{"compound": "V2W2MoC3N2", "space_group": "Cm", "system": "S substituting for C (next to 2 Mo, 1 V and 3 W), 11.1% S", "method": "DFT-PBEsol", "DOS within ~0.4 eV of E_F [states/eV per atom]": 0.203}
{"compound": "TiCr3Al2C2", "space_group": "P3m1", "system": "niobium at the chromium position (site 3 of 3), dopant: Nb, 16.7%", "method": "DFT-PBEsol", "DOS within ~0.4 eV of E_F [states/eV per atom]": 0.675}
{"compound": "rock-salt lanthanum monoselenide", "space_group": "Fm-3m", "system": "iodine at the selenium position, 1/16 substitution", "method": "DFT-PBE", "DOS within ~0.4 eV of E_F [states/eV per atom]": 0.643}
{"compound": "TiNb2Al9", "space_group": "C2/m", "method": "DFT (LDA)", "DOS within ~0.4 eV of E_F [states/eV per atom]": 0.277}
{"compound": "B2 CoGa", "space_group": "Pm-3m", "method": "DFT-PBE", "DOS within ~0.4 eV of E_F [states/eV per atom]": 0.597}
{"compound": "WReO6", "space_group": "Pmma", "system": "F substituting for O (site 5 of 5), 1 in 24", "method": "DFT-PBEsol", "remark": "doubtful", "DOS within ~0.4 eV of E_F [states/eV per atom]": 0.153}
{"compound": "In2AlAsSb2", "space_group": "P3m1", "method": "DFT (LDA)", "remark": "doubtful", "DOS within ~0.4 eV of E_F [states/eV per atom]": 0.058}
{"compound": "InGa2Bi3", "space_group": "P3m1", "method": "WC", "DOS within ~0.4 eV of E_F [states/eV per atom]": 0.167}
{"compound": "HfPtSe4", "space_group": "P-3m1", "system": "neutral platinum antisite on the selenium site (next to 3 Hf), supercell size: 24 atoms", "method": "optB88-vdW", "DOS within ~0.4 eV of E_F [states/eV per atom]": 0.054}
{"compound": "TiNbB2", "space_group": "Amm2", "system": "neutral vacant boron site (site 2 of 2), supercell size: 28 atoms", "method": "LAK", "DOS within ~0.4 eV of E_F [states/eV per atom]": 0.396}
{"compound": "In3NPAs", "space_group": "P3m1", "system": "silicon at the arsenic position, 1/9 substitution", "method": "DFT (LDA)", "DOS within ~0.4 eV of E_F [states/eV per atom]": 0.126}
{"compound": "NbWMo2S8", "space_group": "Pmm2", "method": "rev-vdW-DF2", "remark": "doubtful", "DOS within ~0.4 eV of E_F [states/eV per atom]": 0.286}
{"compound": "SnMo3S8", "space_group": "P-6m2", "system": "neutral tin antisite on the sulfur site (site 3 of 4), supercell size: 36 atoms", "method": "GFN1-xTB (tight binding)", "remark": "doubtful: it relaxed to a cell whose proportions differ from the given one's by over 8%", "DOS within ~0.4 eV of E_F [states/eV per atom]": 0.300}
{"compound": "Ti2GaAs3", "space_group": "P-6m2", "system": "neutral vacant arsenic site (6-fold site), supercell size: 24 atoms", "method": "DFT-PBE", "DOS within ~0.4 eV of E_F [states/eV per atom]": 0.581}
{"compound": "Se (selenium)", "space_group": "Pm-3m", "method": "DFT-PBEsol", "DOS within ~0.4 eV of E_F [states/eV per atom]": 0.504}
{"compound": "TiV3O8", "space_group": "Cmmm", "system": "N substituting for O (site 1 of 3), 1 in 16", "method": "DFT-PBE", "DOS within ~0.4 eV of E_F [states/eV per atom]": 0.389, "spin polarisation of the electronic states near the Fermi level [%]": 75.52, "total spin moment m_s of the cell [μB]": 4.996, "largest atomic spin magnetic moment [μB]": 0.989}
{"compound": "LaPd2Ge2", "space_group": "I4/mmm", "method": "DFT-PBE", "DOS within ~0.4 eV of E_F [states/eV per atom]": 0.594}
{"compound": "NbW3S8", "space_group": "P-6m2", "system": "neutral vacant sulfur site (site 2 of 4), supercell size: 36 atoms", "method": "revPBE", "remark": "doubtful: the average over energy may be far from the value at the Fermi level itself, and can even change the other way", "DOS within ~0.4 eV of E_F [states/eV per atom]": 0.206}
{"compound": "Ti", "space_group": "P6/mmm", "method": "rev-vdW-DF2", "DOS within ~0.4 eV of E_F [states/eV per atom]": 1.068}
{"compound": "Si4Ge3C", "space_group": "P-43m", "system": "neutral vacant germanium site, supercell size: 32 atoms", "method": "DFT-PBE", "DOS within ~0.4 eV of E_F [states/eV per atom]": 0.250}
{"compound": "Ti4IrNi3Si4", "space_group": "Pm", "system": "neutral Ni vacancy (site 1 of 3), 24-atom cell", "method": "DFT (LDA)", "DOS within ~0.4 eV of E_F [states/eV per atom]": 0.696}
{"compound": "LiNiGa2", "space_group": "Fm-3m", "method": "DFT-PBEsol", "DOS within ~0.4 eV of E_F [states/eV per atom]": 0.253}
{"compound": "Hf2TiCN2", "space_group": "P-3m1", "method": "DFT-PBE", "DOS within ~0.4 eV of E_F [states/eV per atom]": 0.338}
{"compound": "cubic zirconium carbide", "system": "neutral vacant zirconium site, supercell size: 54 atoms", "method": "DFT-PBEsol", "DOS within ~0.4 eV of E_F [states/eV per atom]": 0.232}
{"compound": "ordered PtS0.5Se1.5", "space_group": "P3m1", "method": "r2SCAN+SOC", "DOS within ~0.4 eV of E_F [states/eV per atom]": 0.185}
{"compound": "Ti8C5", "space_group": "R-3m", "system": "neutral nitrogen in an interstitial position, supercell size: 26 atoms", "method": "DFT-PBEsol", "remark": "doubtful: the average over energy may be far from the value at the Fermi level itself, and can even change the other way", "DOS within ~0.4 eV of E_F [states/eV per atom]": 0.451}
{"compound": "WRuO4", "space_group": "P-421m", "method": "DFT-r2SCAN", "DOS within ~0.4 eV of E_F [states/eV per atom]": 0.194}
{"compound": "Ge3C", "space_group": "P63mc", "method": "AM05", "remark": "doubtful", "DOS within ~0.4 eV of E_F [states/eV per atom]": 0.166}
{"compound": "YBCO (YBa2Cu3O7)", "system": "Cl substituting for O (site 2 of 4), 7.14% Cl", "method": "DFT-PBE", "remark": "doubtful", "DOS within ~0.4 eV of E_F [states/eV per atom]": 0.299}
{"compound": "Ga4N3P", "space_group": "P3m1", "system": "cadmium at the gallium position (site 2 of 4), 1/16 substitution", "method": "DFT (LDA)", "DOS within ~0.4 eV of E_F [states/eV per atom]": 0.054}
{"compound": "Ni", "space_group": "Fm-3m", "method": "DFT (LDA)", "DOS within ~0.4 eV of E_F [states/eV per atom]": 1.508, "spin polarisation of the electronic states near the Fermi level [%]": -62.01, "largest atomic spin magnetic moment [μB]": 0.653, "observed": "ordered moment = 0.62 μB (for Ni, neutron scattering)"}
{"compound": "antifluorite magnesium plumbide", "system": "aluminum at the lead position, dopant: Al, 12.5%", "method": "DFT-r2SCAN", "DOS within ~0.4 eV of E_F [states/eV per atom]": 0.139}